| Compound | Symmetry | Case | Functional | Volume [Å³/atom] | experiment |
|---|---|---|---|---|---|
| SnSiO4 | I-4 | -3.6% uniaxial strain along [100] | PET-OMat-S (machine-learned potential) | 18 | - |
| orthorhombic Al2 Cu1 Pt4 Zn1 | Cmmm, no. 65 | - | r2SCAN meta-GGA | 14 | - |
| B3PAsSb | Imm2 | at 6 GPa | vdW-DF | 15 | - |
| In3AlP3As | Amm2 | -2.4% biaxial strain in the (010) plane | DFT (PBEsol) | 24 | - |
| CoNiCuAl3 | P3m1 | - | r2SCAN meta-GGA | 12 | - |
| monoclinic ordered Mg0.4Cd0.2Hg0.2Zn0.2Se | Cm, no. 8 | - | r2SCAN meta-GGA | 27 | - |
| ilmenite-type NaMnCl3 | - | +3% (11-20) biaxial strain | r2SCAN meta-GGA | 24 | unstrained NaMnCl3 (R-3): volume = 23.36 Å³/atom (diffraction) |
| trigonal Ca1 H1 In1 Si1 | P3m1, no. 156 | - | PET-MAD-S 1.6 (machine-learned potential) | 20 | - |